Computed values

| formula | space group | method | volume [Å³ per atom] | observed |
|---|---|---|---|---|
| Li3AlP2 | No. 72 | r2SCAN | 16.5 | - |
| UNbO4Cl2 | P-1 | r²SCAN+rVV10 | 19.4 | - |
| NASICON-type V2(SO4)3 | - | r2SCAN | 12.9 | - |
| KPaF6 | Fm-3m | r2SCAN | 26.7 | - |
| EuLu3Al4 | No. 139 | r2SCAN | 22.4 | - |
| InF | No. 129 | r2SCAN | 19.9 | - |
| TiCrAl | No. 74 | PBE | 14.7 | - |
| rock salt TbTe | - | r²SCAN+rVV10 | 29.0 | volume = 28.51 Å³/atom (diffraction) |
| Li2GeVO5 | No. 129 | r²SCAN+rVV10 | 10.5 | - |
| LiNiMnO4 | No. 74 | r²SCAN+U | 9.6 | - |
| Gd2CuO2N | No. 71 | r²SCAN+rVV10 | 14.5 | - |
| Ba4CoO5 | Immm | r2SCAN | 18.6 | - |
| Hf6Ni8Ir8Si7 | No. 225 | r2SCAN | 13.7 | - |
| LiBa2TiN3 | P4/nmm | r2SCAN | 16.5 | - |
| Co3Fe2O5(OH)5 | No. 1 | r²SCAN+rVV10 | 8.2 | - |
| CaNi3Sn2 | No. 189 | r2SCAN | 17.6 | - |
| Co2NiPt | No. 123 | r2SCAN | 12.0 | - |
| RhAsS | No. 216 | r2SCAN | 17.1 | - |
| UVB4 | No. 55 | r2SCAN | 10.1 | - |
| Li8Pd9Pb3 | No. 166 | PBE | 18.0 | - |
| Dy3NiAl3Si2 | No. 189 | PBE | 18.9 | - |
| Ca2ZnWO6 | No. 87 | HSE06 | 11.8 | - |
| Cs2Nb3Cl9 | No. 12 | r²SCAN+rVV10 | 27.8 | - |
| Rb2TlNbSe4 | I-42m | r²SCAN+rVV10 | 33.1 | - |
| BiVO4 | No. 11 | PBE | 14.1 | BiVO4 (Pbcn): volume = 13.46 Å³/atom (diffraction) |
| Li5Mn3F12 | No. 2 | r²SCAN+U | 10.4 | - |
| Sr2LaRuO6 | No. 4 | r2SCAN | 14.6 | - |
| half-Heusler GdPtSb | - | r2SCAN | 24.3 | - |
| MnPtBe | No. 63 | r2SCAN | 12.4 | - |
| AuS2I | No. 12 | r²SCAN+rVV10 | 25.0 | - |
| TlSbP2Se6 | No. 163 | r²SCAN+rVV10 | 28.0 | - |
| Ga | No. 64 | r2SCAN | 19.2 | volume = 19.59 Å³/atom (diffraction) |